Simulation summary

| Compound | Space group | Case | Functional | Remark | Result | observed |
|---|---|---|---|---|---|---|
| VH₄O₂BrCl | Cm | - | PBEsol+DMFT | not the ground state | largest local d moment surviving at long times in the paramagnet 2.965 Bohr magnetons; largest unscreened (instantaneous) d-shell local moment 3.041 Bohr magnetons | - |
| NbTiAl | Imma | - | PET-OMat-S (machine-learned potential) | without LO-TO splitting | highest optical phonon frequency at Γ 482 cm-1 | - |
| B₂NP | P3m1 | (101̄0)-plane biaxial strain: +3%, cell clamped out of plane | HSE | - | lowest zone-center optical phonon frequency (negative if imaginary) 299.2 cm-1 | - |
| Ni6Ga4MgAl | I4/mmm | - | r²SCAN | - | formation energy -0.39 eV per atom | - |
| TiW₃ | Immm | - | HSE | - | density of states N(E) averaged over approximately E_F ± 0.2 eV 0.566 states/eV per atom; avg. Fermi velocity v_F 5.233 10⁵ m/s | - |
| NaLi3Zn2Ge2Se8 | P1 | - | GGA-PBEsol | - | formation energy -0.74 eV per atom | - |
| Rb₂ThCl₄IBr | Cm | - | r²SCAN+rVV10+SOC | - | volume per atom 34.3 Å³ per atom | - |
| HfPdSi | Pnma | - | GGA-PBEsol | - | bulk elastic modulus 186 GPa | - |
| Sr2AgMg | Amm2 | - | HSE | - | bulk elastic modulus 22 GPa | - |
| In₃B₂P₃As₂ | Imm2 | - | BEEF-vdW | - | formation energy 0.14 eV per atom | - |
| LiHg2AlSe4 | I-4 | +3% biaxial strain in the (110) plane | HSE | - | calculated smallest direct gap 1.557 eV | - |
| Co₂PtNiAl₂ | P4mm | - | BEEF-vdW | - | bulk elastic modulus 177 GPa | - |
| β-molybdenum digermanide | I4/mmm | -1.6% strain applied along the [001] axis | r²SCAN | - | lowest zone-center optical phonon frequency (negative if imaginary) 188.5 cm-1 | - |
| CsY₂TlSe₄ | P6̄m2 | -0.5% strain applied along the [0001] axis | HSE06+BSE | - | n_BSE(589 nm) 2.815 | - |
| Au₂Cu | I4/mmm | - | MACE-MPA-0 (machine-learned potential) | without LO-TO splitting | highest optical phonon frequency at Γ 179 cm-1 | - |
| BeZn₄S₄Te | R3m | -2.4% strain applied along the [112̄0] axis | r²SCAN | without LO-TO splitting | highest optical phonon frequency at Γ 594 cm-1 | - |
| Nb₄CoIr₃ | I4/mmm | - | HSE | - | volume per atom 15.2 Å³ per atom | - |
| Sr₂AuAs | Fm3̄m | cell parameters taken from Ca₂AuAs | optB88-vdW | - | calculated bandgap energy 0.38 eV | - |
| antifluorite dicalcium silicide | - | +4.5% strain applied along the [001] axis | GGA-PBEsol | - | calculated bandgap energy 0.31 eV | unstrained Ca2Si (Pnma): band gap 0.9 eV (298 K, from conductivity slope or optical absorption edge, not stated which) |
| Ga₂NSb | Pmc2₁ | +1.2% strain applied along the [100] axis | r²SCAN | - | d_max from Sb to its first coordination shell 2.682 angstrom; mean transverse normal strain -0.338 % | - |
| manganese monosilicide | Pm3̄m | - | GGA-PBEsol | - | bulk elastic modulus 248 GPa | MnSi (P213): bulk modulus 164 GPa |
| Na₂PdO₂ | R3̄m | - | HSE | - | lowest zone-center optical phonon frequency (negative if imaginary) -206.1 cm-1 | - |
| Hf₂NbSe₂Te₄ | P3m1 | +1.5% strain applied along the [112̄0] axis | rVV10 | - | density of states N(E) averaged over approximately E_F ± 0.2 eV 0.431 states/eV per atom; E(ε) − E(0) 1.396 meV per atom; applied uniaxial stress (σ > 0 for tension) 1.046 GPa | - |
| ordered Cs₀.₂₅Rb₀.₂₅Li₀.₅Br₀.₂₅Cl₀.₇₅ | Cm | - | GGA-PBEsol | - | static dielectric constant ε_0 7.1 | - |
| Ba2CdIn | Fm-3m | on the lattice of Ba2ZnIn | PET-OMAD-S (machine-learned potential) | - | lowest zone-center optical phonon frequency (negative if imaginary) 49.82 cm-1 | - |
| Nb₂S | P4/nmm | - | rev-vdW-DF2 | - | volume per atom 17.3 Å³ per atom | - |
| ordered Mg₀.₇₅Zn₀.₂₅O | Pm3̄m | 10 GPa | HSEsol | - | calculated bandgap energy 4.42 eV | - |
| Rb2KTcO4 | I-4 | - | PET-OMat-S (machine-learned potential) | - | volume per atom 21.1 Å³ per atom | - |
| Ta2WC2Si | I4mm | - | optB86b-vdW | - | calculated bandgap energy 0.00 eV | - |
| TiZr₂S₃Se₃ | P3m1 | - | rVV10 | - | formation energy -1.41 eV per atom | - |
| YSc₃Ga₂N₆ | P2/m | - | GGA-PBEsol | - | volume per atom 11.2 Å³ per atom | - |
| B1 magnesium selenide | - | [110]–[001] shear strain: +3.6% | PET-OMAD-S (machine-learned potential) | - | E(ε) − E(0) 3.269 meV per atom; stress in shear 1.437 GPa | - |